DFT results

crystal & space group & method & remark & bulk over shear modulus & longitudinal sound speed [km/s] & transverse sound speed [km/s] & mean sound speed [km/s] & Debye temperature [K] & minimum lattice thermal conductivity [W/(m K)] & lab value \\
\hline
Nb2RuTe4 & C2/m & r2SCAN & metallic, and in good metals electrons carry most of the heat & 1.82 & 4.34 & 2.44 & 2.72 & 284 & 0.63 & - \\
TaNbGaC & P-3m1 & r2SCAN & metallic, and in good metals electrons carry most of the heat & 1.70 & 5.87 & 3.37 & 3.75 & 459 & 1.2 & - \\
ZnGa$_{4}$As$_{4}$S & R3m & r2SCAN & - & 1.61 & 5.12 & 2.99 & 3.31 & 351 & 0.78 & - \\
BaMgS2 & Pnma & r2SCAN+rVV10 & - & 2.00 & 4.66 & 2.55 & 2.85 & 286 & 0.62 & - \\
Ba$_{4}$Al$_{3}$Si$_{5}$ & P-6m2 & r2SCAN & metallic, and in good metals electrons carry most of the heat & 1.36 & 5.09 & 3.10 & 3.42 & 339 & 0.69 & - \\
bismuth selenite & P2$_{1}$/c & r2SCAN & - & 1.38 & 3.07 & 1.86 & 2.05 & 245 & 0.60 & - \\
CaMg$_{2}$Sn$_{3}$ & Cmmm & r2SCAN & metallic, and in good metals electrons carry most of the heat & 2.54 & 3.80 & 1.93 & 2.17 & 221 & 0.50 & - \\
Pd$_{8}$Au$_{2}$Te & C2/m & r2SCAN & metallic, and in good metals electrons carry most of the heat & 4.93 & 4.01 & 1.60 & 1.82 & 215 & 0.63 & - \\
SrTiRuP$_{2}$ & I-4m2 & r2SCAN & metallic, and in good metals electrons carry most of the heat & 2.99 & 4.97 & 2.39 & 2.69 & 299 & 0.76 & - \\
Mg$_{3}$PtO$_{2}$(BO$_{3}$)$_{2}$ & C2/m & r2SCAN & - & 1.99 & 7.11 & 3.90 & 4.34 & 605 & 1.8 & - \\
Cu3O2 & R-3m & r2SCAN & metallic, and in good metals electrons carry most of the heat & 4.54 & 3.51 & 1.45 & 1.64 & 210 & 0.66 & - \\
La$_{6}$RuGa$_{2}$ & P-62m & r2SCAN & metallic, and in good metals electrons carry most of the heat & 3.66 & 3.15 & 1.41 & 1.59 & 154 & 0.35 & - \\
La$_{4}$Cu$_{6}$MnS$_{10}$ & P-1 & r2SCAN & - & 2.12 & 4.91 & 2.65 & 2.95 & 327 & 0.79 & - \\
Ca$_{2}$ZnBiAs & P2$_{1}$/m & r2SCAN+rVV10 & - & 1.89 & 3.43 & 1.91 & 2.13 & 209 & 0.44 & - \\
Ca5Mg3 & P4/mmm & r2SCAN & metallic, and in good metals electrons carry most of the heat & 1.66 & 5.07 & 2.93 & 3.25 & 298 & 0.58 & - \\
Y6NiBr10 & P-1 & r2SCAN+rVV10 & - & 1.55 & 3.13 & 1.84 & 2.04 & 195 & 0.39 & - \\
Ba$_{2}$YGaTe$_{5}$ & Cmc2$_{1}$ & r2SCAN+rVV10 & - & 1.91 & 3.15 & 1.75 & 1.95 & 177 & 0.34 & - \\
BaAgSb & P-6m2 & r2SCAN+rVV10 & - & 1.66 & 3.59 & 2.07 & 2.30 & 217 & 0.43 & - \\
La$_{2}$PdSn & Amm2 & r2SCAN & metallic, and in good metals electrons carry most of the heat & 2.76 & 3.53 & 1.74 & 1.96 & 189 & 0.41 & - \\
La2Au4Ga3Ge & P-4m2 & r2SCAN & metallic, and in good metals electrons carry most of the heat & 3.15 & 3.67 & 1.73 & 1.95 & 211 & 0.52 & - \\
Ba$_{4}$Pd & I4/mmm & r2SCAN+rVV10 & metallic, and in good metals electrons carry most of the heat & 1.49 & 2.33 & 1.39 & 1.53 & 122 & 0.20 & - \\
spinel ZnSc$_{2}$S$_{4}$ & - & r2SCAN & - & 2.22 & 6.36 & 3.37 & 3.77 & 409 & 0.97 & - \\
YBi2MnO6 & P1 & r2SCAN+U & - & 1.78 & 4.04 & 2.29 & 2.55 & 311 & 0.81 & - \\
CuTa4Te4Se4 & F-43m & r2SCAN & metallic, and in good metals electrons carry most of the heat & 3.72 & 3.29 & 1.46 & 1.65 & 169 & 0.41 & - \\
alpha-zirconium tungstate & - & r2SCAN & - & 3.08 & 5.35 & 2.55 & 2.86 & 327 & 0.85 & Debye temperature = 311 K (calorimetric, low-temperature heat capacity) \\
Y$_{4}$Ni$_{3}$Ag & Pmm2 & r2SCAN & metallic, and in good metals electrons carry most of the heat & 3.41 & 4.16 & 1.91 & 2.15 & 231 & 0.58 & - \\
Bi2(SO4)(TeO3)2 & C2/c & r2SCAN & - & 1.74 & 3.33 & 1.90 & 2.11 & 255 & 0.65 & - \\
Sc$_{6}$CoBi$_{2}$ & P-62m & r2SCAN & metallic, and in good metals electrons carry most of the heat & 1.68 & 4.63 & 2.67 & 2.96 & 311 & 0.69 & - \\
Zr5AuZn4 & P4/mmm & r2SCAN & metallic, and in good metals electrons carry most of the heat & 2.84 & 4.64 & 2.27 & 2.55 & 286 & 0.73 & - \\
TmRuSi & Pnma & r2SCAN & metallic, and in good metals electrons carry most of the heat & 2.45 & 4.89 & 2.51 & 2.81 & 324 & 0.83 & - \\
Ba$_{3}$Ag$_{4}$In$_{4}$ & Immm & r2SCAN & metallic, and in good metals electrons carry most of the heat & 3.15 & 2.93 & 1.39 & 1.56 & 149 & 0.33 & - \\
hexagonal gallium(II) sulfide & - & r2SCAN+rVV10 & - & 1.61 & 4.06 & 2.37 & 2.63 & 281 & 0.63 & Debye temperature = 215 K (hexagonal) \\